First-principles data

Within GGA-PBE, tetragonal Pt5InAs [P4/mmm] (+2% (100) biaxial strain) is found to have a N(E) within ~0.2 eV of E_F of 0.231 states/eV per atom, a total energy per atom referenced to zero strain of 7.524 meV per atom and an average in-plane stress (tensile positive) of 3.313 GPa.
MgCdTe2 [P3m1] (at 2 GPa) was studied in GGA-PBEsol, where its electron effective mass m* equals 0.12 m₀.
Within DFT-LDA, tetragonal Ni2PtCuAl2 [P-4m2] is found to have an atomic volume of 14.6 A^3/atom.
Within r2SCAN meta-GGA, rhombohedral Pb2NCl [R-3m] is found to have a N(E) within ~0.2 eV of E_F of 0.086 states/eV per atom.
Within MS2, an isolated sheet of WReS4 (biaxial in-plane strain ε = +1%) is found to have a WF of 4.42 eV.
Within GGA-PBE, cubic Ru3Rh [Pm-3m] ((110) biaxial strain, ε_∥ = +3%, ε_⊥ = 0) is found to have a N(E) within ~0.2 eV of E_F of 1.136 states/eV per atom, a Fermi velocity averaged over the Fermi surface of 5.452 10⁵ m/s, a total energy per atom referenced to zero strain of 52.66 meV per atom and an average in-plane stress (tensile positive) of 18.46 GPa.
monoclinic Pb2HfTiO6 [P21/c] was studied in GGA-PBEsol, where its calculated smallest direct gap equals 1.358 eV.
La2ScLuO6 [Pm] (on the lattice of La2YLuO6) was studied in revPBE, where its calculated band-gap energy equals 3.94 eV.
monoclinic HfZrSiGe [Pm] (-1% (001) biaxial strain) was studied in PET-MAD-S 1.6 (machine-learned potential), where its total energy per atom referenced to zero strain equals 2.611 meV per atom and its average in-plane stress (tensile positive) equals -2.344 GPa.
Within HSE06 hybrid DFT, a sheet of PtZrTiS6 is found to have an electron affinity of 5.01 eV.
Within GGA-PBEsol, tetragonal Rb3K3Cu2O2 [P-4m2] (remark: doubtful: the gap is so narrow that the bands may be inverted) is found to have a harmonic mean of the directional hole effective masses of 1.118 m₀.
corundum-type Ga2O3 was studied in DFT-LDA, where its atomic volume equals 9.5 A^3/atom. Measurements on Ga2O3 (C2/m) find a volume of 10.44 Å³/atom (273 K, diffraction).
spinel CdIn2O4 (+1.5% (001) biaxial strain) was studied in GGA-PBEsol, where its atomic volume equals 13.9 A^3/atom. When unstrained CdIn2O4 (Fd-3m) is measured, the volume is 13.75 Å³/atom (diffraction).
Within PBE+U, 2H-CuGaO2 [P63/mmc] is found to have an atomic volume of 11.6 A^3/atom. Measurements on CuGaO2 (R-3m) find a volume of 11.32 Å³/atom (diffraction).
Within r2SCAN meta-GGA, tetragonal YMnAl [P4/nmm] (using the YMnSi cell parameters) is found to have a N(E) within ~0.2 eV of E_F of 0.649 states/eV per atom, a spin polarisation near the Fermi level of -37.25 % and a highest spin magnetic moment among all atomic sites of 2.966 μB.
Pb2CuTeO6 [I4/m] (+1% biaxial strain in the (001) plane) was studied in r2SCAN+rVV10, where its atomic volume equals 12.8 A^3/atom.
Within vdW-DF-cx, rhombohedral Nb2RuNiSi2 [R-3m] (remark: doubtful) is found to have a N(E) within ~0.2 eV of E_F of 0.311 states/eV per atom.
Within GGA-PBEsol, cubic AlF3 [Pm-3m] (-2% (001) biaxial strain) (remark: doubtful) is found to have a harmonic mean of the directional hole effective masses of 2.213 m₀.
Within GGA-PBE, YPdGe [F-43m] is found to have a N(E) within ~0.2 eV of E_F of 1.138 states/eV per atom and a Fermi velocity averaged over the Fermi surface of 2.585 10⁵ m/s.
TiTaSiGe [Pmmm] (-2% biaxial strain in the (001) plane) was studied in TPSS, where its N(E) within ~0.2 eV of E_F equals 0.468 states/eV per atom.
monoclinic Ta2V2CN3 [C2/m] (using the Ta2Nb2CN3 cell parameters) was studied in GGA-PBEsol, where its N(E) within ~0.2 eV of E_F equals 0.506 states/eV per atom.
An isolated sheet of MnGa2S4 (biaxial in-plane strain ε = +2.25%) was studied in PBE+rVV10L (remark: doubtful), where its WF equals 5.73 eV.
HBr phase III was studied in rev-vdW-DF2, where its atomic volume equals 22.3 A^3/atom. As measured, it has a volume of 23.36 Å³/atom (diffraction).
Within SCAN, Ge3Si8C [Cm] (remark: doubtful: it includes the strain energy of another functional's geometry) is found to have a ΔH_f of 0.27 eV per atom.
MnFe [P4/mmm] (+0.8% uniaxial strain along [001]) was studied in GGA-PBEsol (remark: doubtful), where its atomic volume equals 10.1 A^3/atom.
RuO4 [C2/c] (at 6 GPa) was studied in HSE06@PBE, where its calculated smallest direct gap equals 3.492 eV.
Within rev-vdW-DF2, hexagonal BiSbTe4 [P-6m2] is found to have a N(E) within ~0.2 eV of E_F of 0.839 states/eV per atom.
Within GGA-PBE, a sheet of VSe2 is found to have a net spin moment of 0.33 μ_B/atom.
Within r2SCAN+D3(BJ), triclinic Bi3SbSTe5 [P1] (sheared by +1.5% between the [010] and [100] axes) is found to have an average nearest-neighbor distance of 2.931 angstrom, a smallest first-neighbour distance of sulfur of 2.544 angstrom and a distance from sulfur to the furthest atom in its first coordination sphere of 2.872 angstrom.
Within GGA-PBE, monoclinic SnGe2N4 [Pm] is found to have a smallest first-neighbour distance of tin of 1.989 angstrom and a distance from tin to the furthest atom in its first coordination sphere of 2.057 angstrom.
Within GGA-PBE, rhombohedral InGaAs2 [R-3m] is found to have a N(E) within ~0.2 eV of E_F of 0.578 states/eV per atom and a Fermi velocity averaged over the Fermi surface of 7.522 10⁵ m/s.
Within GGA-PBEsol, wurtzite AlSb ((0001) biaxial strain, ε_∥ = +2.4%, ε_⊥ = 0) is found to have an average nearest-neighbor distance of 2.703 angstrom, a smallest first-neighbour distance of antimony of 2.703 angstrom and a distance from antimony to the furthest atom in its first coordination sphere of 2.717 angstrom.